Simulation summary

* C8H8N2O2 [C2/c], pressure: 3 GPa: r²SCAN+D3(BJ) atomic volume 8 A^3/atom [experiment: C8H8N2O2 (C2/c) at ambient pressure: volume 9.64 Å³/atom (173 K, diffraction)]
* stannite Cu2HgSiTe4 [I-42m], -2% uniaxial strain along [100]: hybrid DFT (HSE06) atomic volume 28 A^3/atom
* SrSc2TiO6 [P4/mmm]: hybrid DFT (HSE06) calculated smallest direct gap 1.178 eV
* Cd4CsO2Rb3Se4 [P1]: SevenNet-l3i5 (machine-learned potential) E_f -1.0 eV per atom